DFT results

An O_i[0] center in Zr3O (P6322) (24-atom cell) was studied in GGA-PBEsol, where its density of states within about 0.4 eV of the Fermi level equals 0.613 states/eV per atom.
Within vdW-DF-C09, the (001) surface of ZrTiO4 (P21) (10.3 Å film) (remark: doubtful: it includes the strain energy of another functional's geometry) is found to have a surface energy of 2.63 J/m2.
Within GGA-PBE, a thin film exposing the (100) face of In2AlN3 (about 10 Å thick (on the ordered crystal's own axes), with Ga for the outermost In) is found to have a calculated smallest direct gap of 1.028 eV.
The (001) facet of LaMnSi2 (Cmcm) (4.0 Å film) was studied in GGA-PBE, where its mean distance to the nearest neighbour equals 2.567 Å, its distance between the film's outermost nuclei equals 2.144 Å and its shortest distance between two atoms equals 2.395 Å.
Within GW (G0W0 from PBEsol), CsKTeCl6 (F-43m) is found to have a calculated band gap of 4.36 eV.
The (010) facet of ordered Ba0.5Sr0.5 (Cmmm) (13.4 Å film) was studied in GGA-PBEsol, where its density of states within about 0.2 eV of the Fermi level equals 1.188 states/eV per atom.
Within MACE-MPA-0 (machine-learned potential), rhombohedral KNbO3 is found to have a volume of 13.7 Å³/atom. In experiments on KNbO3 (P4mm), the volume is 12.98 Å³/atom (diffraction).
Na4Mg2Se3S (Fmm2) was studied in MACE-MPA-0 (machine-learned potential), where its shear modulus (Hill average) equals 11.80 GPa, its Young's modulus (Hill average) equals 30.66 GPa, its highest zone-centre vibration of the computed cell equals 277.5 cm⁻¹, its energy of mixing from Na2MgSe2 and Na2MgS2 in the P-4m2 structure equals 1.845 meV/atom, its Poisson's ratio (Hill average) equals 0.300 and its longitudinal speed of sound in a polycrystal equals 4.129 km/s.
Within LDA, the (110) facet of zinc blende AlP (3.9 Å film) is found to have an ionization potential of 6.05 eV.
Cs4NaLiSb2Cl12 (I4/mmm) was studied in PBE+rVV10L (remark: doubtful: it includes the strain energy of another functional's geometry), where its energy of mixing from Cs2LiSbCl6 and Cs2NaSbCl6 in the P4/mmm structure equals -1.523 meV/atom.
Within PET-OMat-S (machine-learned potential), the (010) facet of Sn2Si3C2Ge3 (Cm) (3.8 Å film) is found to have a surface energy of 0.70 J/m2.
Within GGA-PBE, a neutral W-on-Ge antisite in WMoGeSi3 (Amm2) (36-atom cell) is found to have a mean outward shift of the defect site's first shell of neighbours of -0.001 Å and a largest shift of a host atom of 0.044 Å.
Within r²SCAN, Al2ScGaN4 (Cm) is found to have a static dielectric constant of 32.2.
Within optB86b-vdW, a V_Ti[0] center (next to 3 C and 3 N) in Ti4CN3 (R-3m) (32-atom cell, from the pure elements) (remark: doubtful: it includes the strain energy of another functional's geometry) is found to have a formation energy of 5.71 eV.
Within HSE06@PBE, Cs2NaInCl6 (Fm-3m) is found to have a calculated smallest direct gap of 4.467 eV. As measured, it has an optical gap of 4.9 eV (powder, UV-vis absorption).
A V_N[0] center (site 3 of 4) in YSc2N3 (P2/m) (24-atom cell, from the pure elements) was studied in PET-MAD-S 1.6 (machine-learned potential), where its formation energy equals 4.33 eV.